Simulation summary

| Formula | Symmetry | Case | measured | Theory | Volume per atom [Å^3/atom] |
|---|---|---|---|---|---|
| ScOI | P63/m | - | - | HSE06 | 28.7 |
| infinite-layer CaCuO2 | - | - | - | r2SCAN+U | 11.7 |
| Ba3PbBi4O12 | P1 | - | - | r2SCAN | 16.5 |
| La23MoO24(O2)12 | Pm | - | - | r2SCAN | 15.4 |
| BaIr2GeSi | P4/nmm | - | - | r2SCAN | 20.9 |
| K2SO4 | Pnma | - | volume 15.17 Å³/atom (15 K, diffraction) | PBEsol | 15.4 |
| NaCd26Se26At | F-43m | - | - | HSEsol | 28.4 |
| Si2Te3I2 | P-4 | - | - | r2SCAN+D4 | 39.7 |
| Rb4Ba4TiNb2WO15(O2) | P1 | - | - | r2SCAN | 18.4 |
| NaCa4B3N6 | R-3m | - | - | r2SCAN | 14.0 |
| Zr16N16H | P-6m2 | NM calculation | - | r2SCAN | 11.8 |
| Ag7Se2S2 | Cm | - | - | r2SCAN | 21.2 |
| CaGd3Tb4N8 | R-3m | - | - | r2SCAN | 15.2 |
| CoSn3 | Cmce | - | - | r2SCAN | 21.1 |
| orthorhombic perovskite KNbO3 | - | - | volume 12.94 Å³/atom (diffraction) | r2SCAN | 13.0 |
| Mg2RhBeB5 | Pbam | - | - | r2SCAN | 9.8 |
| Ta6Ir2Pt5Sn7 | P1 | - | - | r2SCAN | 21.0 |
| MgZnGaSbN4 | Pc | - | - | r2SCAN | 12.7 |
| YFe4P2 | P42/mnm | - | - | r2SCAN | 13.9 |
| CsLa24O36 | C2/m | - | - | r2SCAN | 19.2 |
| CaHf3N4 | Pm-3m | - | - | r2SCAN+rVV10 | 11.9 |
| ZrPt | P63/mmc | - | ZrPt (Pm-3m): volume 18.13 Å³/atom (diffraction) | r2SCAN | 20.5 |
| Nb7O8 | Cmmm | - | - | r2SCAN | 12.4 |
| W3Te3Se | R-3 | - | - | r2SCAN+rVV10 | 24.9 |
| Bi16Ge2Si10O47(O2) | P1 | - | - | HSE06 | 14.8 |
| RbTa2N3 | P-3m1 | - | - | r2SCAN | 13.2 |
| LaTa5O14 | Pmma | - | - | r2SCAN | 12.1 |
| Ta2Co3Ga | P63/mmc | - | - | PBEsol | 12.8 |
| In | Cmcm | - | In (I4/mmm): volume 25.49 Å³/atom (diffraction) | r2SCAN+rVV10 | 26.0 |
| Pd2CuAg | R-3m | - | - | r2SCAN+rVV10 | 14.4 |
| MgPdIn | F-43m | - | - | PBEsol | 20.8 |
| Na2CaMg(PO4)2 | P21/c | - | volume 11.32 Å³/atom (diffraction) | r2SCAN | 11.3 |